Simulation summary

MgAl2S4 [R-3m]
functional: r2SCAN+D3(BJ)
volume: 20.3 Å³/atom
measured: MgAl2S4 (Pnma): volume = 19.10 Å³/atom (diffraction)

Hf3NbCN2 [Imm2], -1% [001] uniaxial strain
functional: PBEsol
density of states within about 0.2 eV of the Fermi level: 0.448 states/eV per atom
energy relative to the unstrained cell: 1.793 meV/atom
uniaxial stress, positive in tension: -4.242 GPa

ZnMoN2 [P3m1]
functional: LDA
calculated band gap: 0.00 eV

Ca2LaBiO6 [R-3]
functional: r2SCAN
remark: doubtful
electron effective mass: 0.94 m_e

Mg4MnCd3S4Te4 [Cm], +3% uniaxial strain along [010]
functional: PBEsol+DMFT
largest lasting moment of a d shell in the paramagnet: 4.828 μB
largest instantaneous moment of a d shell: 4.846 μB

Be2Zn5S7 [R3m]
functional: PBEsol
formation energy: -0.87 eV/atom

RhSn2 [Cmce], +2% [100] uniaxial strain, lateral dimensions fixed
functional: HSE06
calculated band gap: 0.00 eV
measured: unstrained RhSn2 (C16, I4/mcm): band gap = 0 eV (a metal, no gap)

Al2Si2O7 [Fd-3m]
functional: rSCAN
hole mass (harmonic mean over directions): 1.447 m_e

Hf2NbS3Te3 [P3m1]
functional: HSE06+D3(BJ)
remark: doubtful: it includes the strain energy of another functional's geometry
formation energy: -1.16 eV/atom

Ge3Si7 [Cm], in the unit cell of Sn3Si7
functional: r2SCAN
mean distance to the nearest neighbour: 2.481 Å
mean distance from the Ge site to its 4 nearest neighbours: 2.518 Å

BeCd3SeTe3 [Amm2]
functional: r2SCAN
formation energy: -0.56 eV/atom

Hf2TiTaO8 [C2/m]
functional: HSE06
magnetic moment: 0.08 μB/atom

TiMoTaC3 [P3m1], under 12 GPa
functional: HSE06
volume: 10.0 Å³/atom

ScHfIn [P4/nmm]
functional: PBEsol
volume: 22.8 Å³/atom

Ga5Al3Se7S [P3m1]
functional: mTASK
hole mass (harmonic mean over directions): 3.086 m_e

Hf4GaGeC2 [P-6m2]
functional: PBEsol
density of states within about 0.2 eV of the Fermi level: 0.332 states/eV per atom

YCuSTe [P21/c]
functional: PBEsol
lowest optical phonon at the zone centre (negative if imaginary): 56.58 cm⁻¹

NaAlSi [P4/nmm], +2% biaxial strain in (001), no Poisson relaxation
functional: PET-OMat-S (machine-learned potential)
lowest optical phonon at the zone centre (negative if imaginary): 109.4 cm⁻¹

TaAu3 [Pmmn]
functional: AM05
density of states within about 0.2 eV of the Fermi level: 0.341 states/eV per atom

TiTa2Mo [P4/mmm]
functional: EAM (force field)
energy relative to the Fm-3m order: -2.278 meV/atom

Ta3NbW2Co2 [Pmm2]
functional: HSE06
remark: doubtful: a missing or small moment may come from starting with too little spin, or none
volume: 15.5 Å³/atom

Hf3NiC [Cmcm]
functional: HSE06
formation energy: -0.64 eV/atom

Cd6Si2NF [Fm-3m]
functional: PBEsol
remark: doubtful: the cell is unstable against strain in DFT
elastic constant C11: 102.5 GPa
elastic constant C12: 54.87 GPa
elastic constant C44: -19.99 GPa

ZrGa2F8 [C2/m]
functional: HSE06
volume: 14.5 Å³/atom